DFT results

formula & symmetry & case & theory & remark & result & experiment \\
\hline
titanium tin oxide TiSnO4 & I-4m2 & (100) slab, 3.9 Å slab & DFT-PBE & - & EA 4.92 eV & - \\
RbAuI3 & C2/m & (100) surface, 17.6 Å film & DFT-r2SCAN & - & mean nearest-neighbour (NN) spacing 2.857 angstrom; slab thickness between the outermost nuclei 17.35 angstrom; min. internuclear distance 2.591 angstrom & - \\
alpha-GeSe & Pnma & - & HSE06@PBE & - & computed minimum direct energy gap 1.490 eV & smallest direct gap = 1.15 eV (single crystal, room-temperature absorption) \\
Ga3AsSb2 & P3m1 & neutral gallium antisite on the antimony site (Ga_Sb) (site 1 of 2), 24-atom supercell & DFT-PBE & - & DOS near EF (about ±0.4 eV) 0.200 states/eV per atom & - \\
BeGePAs & R3m & neutral As vacancy, 28-atom cell & DFT-PBEsol & - & average nearest-neighbor outward relaxation at the defect site 0.121 angstrom; displacement d_max of the most displaced host atom 0.408 angstrom & - \\
Ni6PGa2 & P-62m & - & DFT-r2SCAN & doubtful: it includes the strain energy of another functional's geometry & formation energy from the elements -0.40 eV per atom & - \\
InGaSe2 & R3m & - & PET-OMAD-S+D3(BJ) (machine-learned potential) & without LO-TO splitting & highest-frequency Γ mode without LO–TO splitting 266 cm^-1 & - \\
AlN & Fm-3m & - & SCAN & - & mean atomic volume 8.2 Å3/atom & AlN (P63mc): volume = 10.43 Å³/atom (diffraction) \\
ordered YTa0.5Nb0.5O4 & C2 & neutral niobium antisite on the yttrium site (Nb_Y) (site 2 of 2), 24-atom host supercell, chemical potentials taken from the elemental phases & RPBE & doubtful: it includes the strain energy of another functional's geometry & E_f 5.35 eV & - \\
Co3Ag & I4/mmm & (100) surface, 5.5 Å film & DFT-r2SCAN & doubtful: it includes the strain energy of another functional's geometry & surface formation energy 1.75 J/m2 & - \\
Sn14GeC & F-43m & - & r2SCAN+rVV10 & - & formation energy from the elements 0.23 eV per atom & - \\
Ga3Te2Se & C2/m & Cd substituting for Ga (next to 1 Ga, 2 Se and 1 Te), 1 in 18 & PBE+D3(BJ) & - & ΔE_sub 0.70 eV & - \\
BaTa2O6 & Pbam & (100) surface, 6.1 Å film & DFT (LDA) & - & EA 3.21 eV & - \\
SrCd2P2 & P-3m1 & - & PW91 & doubtful: it includes the strain energy of another functional's geometry & formation energy from the elements -0.67 eV per atom & - \\
MgZnSe2 & P3m1 & - & DFT-PBEsol & - & computed minimum direct energy gap 1.444 eV & - \\
Sc2SeTe2 & P-6m2 & - & DFT-PBE & doubtful & DOS near EF (about ±0.2 eV) 0.059 states/eV per atom & - \\